DFT results

formula  space group  system  method  remark  result  observed
Ce-alloyed polar Pca2₁ ZrO2 with Ce on 6.25% of cation sites  -  (111) layer biaxially strained by -2%, one Zr30Ce2O64 quasirandom cell, no configurational averaging  PBEsol  not checked against measurements  a lattice parameter 5.222 angstrom; unit-cell edge b 5.048 angstrom; c lattice parameter 5.075 angstrom  -
wurtzite-type ZnO containing Sn at 4.17% of cation sites and charge-balancing cation vacancies at 4.17% of cation sites  -  cell and ions relaxed to zero stress, single Zn44Sn2O48 SQS cell  PBEsol  not checked against measurements  a lattice parameter 3.259 angstrom; c lattice parameter 5.150 angstrom  -
planar-constrained hexagonal h-GaN with 33.3% of the cations replaced by Sc  -  cell and ions relaxed to zero stress, single Ga32Sc16N48 SQS cell  LDA  -  a lattice parameter 3.423 angstrom; c lattice parameter 4.488 angstrom  -
Sr4Hf3O10 member of the Ruddlesden-Popper homologous series  -  fully relaxed, space group P21/c, axes of the ideal Ruddlesden-Popper cell with a ≤ b  PBEsol  the Ruddlesden-Popper cell can't hold tilts that may lower it  unit cell parameter a 4.079 angstrom; cell parameter along the b axis 4.079 angstrom; unit cell parameter c 28.903 angstrom; cell volume per formula unit 240.44 Å^3  -
SrAlSi  P-6m2  -  RPBE  -  unit-cell parameter a 4.298 angstrom; unit-cell parameter c 4.825 angstrom  -
zinc-blende-type Al0.83Sc0.17N alloyed with Gd at a cation fraction of 8.33%  -  cell and ions relaxed to zero stress, single Al36Sc8Gd4N48 SQS cell  LDA  not checked against measurements  a lattice parameter 4.492 angstrom  -
Hf0.5Zr0.5O2 (polar orthorhombic Pca2₁) doped with Er on 6.25% of the cation sublattice and charge-balanced by vacancies on 1.56% of O sites  -  (001) layer biaxially strained by 0%, one Hf15Zr15Er2O63 quasirandom cell, no configurational averaging  LDA  not checked against measurements  a lattice parameter 5.206 angstrom; unit-cell edge b 5.011 angstrom; c lattice parameter 5.041 angstrom  -
Pca2₁ Hf0.5Zr0.5O2  -  (111) layer biaxially strained by +2%, one Hf16Zr16O64 quasirandom cell, no configurational averaging  LDA  not checked against measurements  a lattice parameter 5.243 angstrom; unit-cell edge b 5.038 angstrom; c lattice parameter 5.046 angstrom  -
Al-doped polar orthorhombic (Pca2_1) HfO2 with Al on 6.25% of cation sites, compensating vacancies on 1.56% and uncompensated vacancies on 3.12% of the O sites  -  cell and ions relaxed to zero stress, single Hf30Al2O61 SQS cell  r2SCAN  not checked against measurements  a lattice parameter 5.227 angstrom; unit-cell edge b 5.001 angstrom; c lattice parameter 5.025 angstrom  -
cation–anion codoped Pca2₁ HfO2 (V on 3.12% of cation sites, N on 1.56% of anion sites)  -  cell and ions relaxed to zero stress, single Hf31VO63N SQS cell  PBEsol  not checked against measurements  a lattice parameter 5.232 angstrom; unit-cell edge b 5.008 angstrom; c lattice parameter 5.037 angstrom  -
Nb3Be2  P4/mbm  -  RPBE  -  unit-cell parameter a 6.5536 angstrom; unit-cell parameter c 3.3864 angstrom  a = 6.49, c = 3.35 Å (D5a)
polar orthorhombic HfO2 (space group Pca2_1) with 3.12% of the cations replaced by Lu and 3.12% by Nb  -  cell and ions relaxed to zero stress, single Hf30LuNbO64 SQS cell  r2SCAN  not checked against measurements  a lattice parameter 5.251 angstrom; unit-cell edge b 5.032 angstrom; c lattice parameter 5.063 angstrom  -
wurtzite-type Al0.75Sc0.25N containing Si at 6.25% of cation sites and charge-balancing cation vacancies at 2.08% of cation sites  -  (0001) layer biaxially strained by +1%, one Al32Sc12Si3N48 quasirandom cell, no configurational averaging  LDA  not checked against measurements  a lattice parameter 3.226 angstrom; c lattice parameter 4.881 angstrom  -
Al0.67Sc0.33N in the zinc blende structure with calcium occupying 6.25% of the cation sites and compensating vacancies at 2.08% of the nitrogen sites  -  cell and ions relaxed to zero stress, single Al29Sc16Ca3N47 SQS cell  PBEsol  not checked against measurements  a lattice parameter 4.587 angstrom  -
anatase (TiO2)_8 containing 3 substitutional Te at Ti positions  -  one quasirandom arrangement, vanishing stress tensor, sp. gr. P1, ideal anatase crystal axes labeled so that a ≤ b  PBEsol  not checked against measurements; the anatase cell is partly reconstructed  unit cell parameter a 3.655 angstrom; cell parameter along the b axis 3.836 angstrom; unit cell parameter c 11.150 angstrom; cell volume per formula unit 38.47 Å^3; maximum absolute deviation of the lattice angles α, β, γ from 90° 9.5 degrees  -
polar orthorhombic (Pca21) Hf0.5Zr0.5O2 with Ti on 6.25% of the cation sites  -  (001) film at +1% biaxial strain, one quasi-random Hf15Zr15Ti2O64 cell  PBEsol  not checked against measurements  a lattice parameter 5.286 angstrom; unit-cell edge b 5.064 angstrom; c lattice parameter 5.016 angstrom  -
TiO2 in its rutile form  -  (001)-oriented film under -3% epitaxial strain, P42/mnm symmetry, axes of the ideal rutile cell, a ≤ b  PBEsol  not checked against measurements  unit cell parameter a 4.455 angstrom; cell parameter along the b axis 4.455 angstrom; unit cell parameter c 3.004 angstrom; cell volume per formula unit 29.81 Å^3  -
wurtzite AlN doped with 16.7% Sc on the cation sites  -  cell and ions relaxed to zero stress, single Al40Sc8N48 SQS cell  r2SCAN  -  a lattice parameter 3.184 angstrom; c lattice parameter 5.007 angstrom  -
planar-constrained hexagonal h-GaN with 4.17% of the cations replaced by B  -  in-plane cell vectors of the wurtzite phase's (0001) plane scaled by +1% biaxial strain, one special quasi-random Ga46B2N48 cell  PBEsol  not checked against measurements  a lattice parameter 3.187 angstrom; c lattice parameter 5.060 angstrom  -
rs-Ga0.75Sc0.25N with 2.08 cation% Gd  -  cell and ions relaxed to zero stress, single Ga35Sc12GdN48 SQS cell  r2SCAN+rVV10  not checked against measurements  a lattice parameter 4.311 angstrom  -
tetragonal tantalum silicide (Ta2Si)  I4/mcm, No. 140  -  PBEsol  -  unit-cell parameter a 6.1338 angstrom; unit-cell parameter c 5.0426 angstrom  a = 6.157, c = 5.04 Å (CuAl2 type)
orthorhombic scandium nickel carbide (Sc3NiC4)  Immm, No. 71  cell setting with a < b < c  r2SCAN  -  unit-cell parameter a 3.444 angstrom; unit-cell edge length b 4.354 angstrom; unit-cell parameter c 11.846 angstrom  a = 3.411, b = 4.391, c = 11.923 Å (single crystal, single-crystal X-ray diffraction, on the paper's own axes)
planar-constrained hexagonal h-Al0.67Sc0.33N with 16.7% of the cations replaced by B  -  in-plane cell vectors of the wurtzite phase's (0001) plane scaled by -1% biaxial strain, one special quasi-random Al24Sc16B8N48 cell  r2SCAN  not checked against measurements  a lattice parameter 3.189 angstrom; c lattice parameter 4.832 angstrom  -
Ge-alloyed polar Pca2₁ Hf0.5Zr0.5O2 with Ge on 6.25% of cation sites  -  (001) layer biaxially strained by +1%, one Hf15Zr15Ge2O64 quasirandom cell, no configurational averaging  r2SCAN  not checked against measurements  a lattice parameter 5.355 angstrom; unit-cell edge b 5.079 angstrom; c lattice parameter 5.039 angstrom  -